DFT results

formula & space group & case & theory & remark & result & experiment \\
\hline
L12 TiZn3 & Pm-3m & - & PBEsol & - & mean density of states in a window of roughly ±0.2 eV centred on EF 0.776 states/eV per atom; mean magnitude of the group velocity on the Fermi surface 3.580 10⁵ m/s & - \\
ScPb2TaO6 & Amm2 & +1.2% biaxial strain in the (010) plane & PBEsol & - & strain energy Es 2.722 meV/atom; average of the two in-plane principal stresses (tension taken as positive) 2.613 GPa & - \\
cubic Co4Mn3Al & Im-3m & - & PBEsol & - & mean density of states in a window of roughly ±0.2 eV centred on EF 0.579 states/eV per atom; DOS spin polarization near EF 86.18 %; arithmetic mean of the Voigt and Reuss shear moduli 118.3 GPa; Young's modulus (Voigt–Reuss–Hill average) 301.4 GPa; elastic tensor component C11 319.5 GPa; elastic tensor component C12 173.8 GPa & - \\
rhombohedral ScZnInO4 & R3m & - & LDA & - & elastic tensor component C33 243.4 GPa; elastic tensor component C44 53.86 GPa; VRH Poisson's ratio 0.350; isotropic aggregate VP 6.612 km/s; aggregate shear-wave velocity VS 3.174 km/s; ΘD (elastic) 460.6 K & - \\
trigonal Mo2STe3 & P-3m1 & - & rev-vdW-DF2 & - & average volume per atom 23.3 Å3/atom & - \\
LaAgO2 & P-6m2 & - & PBE & - & ρ_calc 6.286 g cm⁻³; mean NN distance 2.406 Å; unit-cell edge length a 4.203 Å; lattice constant c 4.813 Å; mean bond length between the Ag site and its 5 nearest neighbours 2.419 Å & - \\
EuFe6Co6C6 & R-3m & - & PBE+U & - & formation energy per atom 0.09 eV atom⁻¹ & - \\
monoclinic Ba2SrTi3O9 & Pm & -1.6% (001) biaxial strain & PBE & - & calculated electronic band gap 2.04 eV & - \\
tetragonal LaBi2Pb & P4/mmm & - & PBEsol & - & bulk modulus 56 GPa & - \\
rhombohedral CdZnSeTe & R3m & - & PET-MAD-S 1.6 (machine-learned potential) & without LO-TO splitting & top zone-centre optical mode 203 cm^-1 & - \\
hcp ruthenium & P63/mmc & - & PBEsol & - & mean magnitude of the group velocity on the Fermi surface 7.008 10⁵ m/s & - \\
Bi3SbTe6 & R3m & +0.5% biaxial strain in the (001) plane & GFN1-xTB (tight binding) & - & average volume per atom 30.4 Å3/atom & - \\
monoclinic GaAl3O6 & Cm & +2% (100) biaxial strain & LDA & - & calculated direct band gap 3.569 eV & GaAl3O6 (alloy, R-3c): band gap 7.88 eV (film, XPS energy-loss onset) \\
orthorhombic InGaNAs & Pmm2 & - & PET-OMat-S (machine-learned potential) & - & bulk modulus 79 GPa & - \\
Mg2GeSiO6 & Cc & - & PBEsol & - & harmonic mean of the directional hole effective masses 2.323 m_e & - \\
trigonal GaAlAsSb & P3m1 & shear strain of +1.8% between the [1-100] and [0001] directions & PBEsol & - & mean NN distance 2.519 Å; shortest Sb–X distance (X in the first shell) 2.604 Å; d_max from Sb to its first coordination shell 2.646 Å & - \\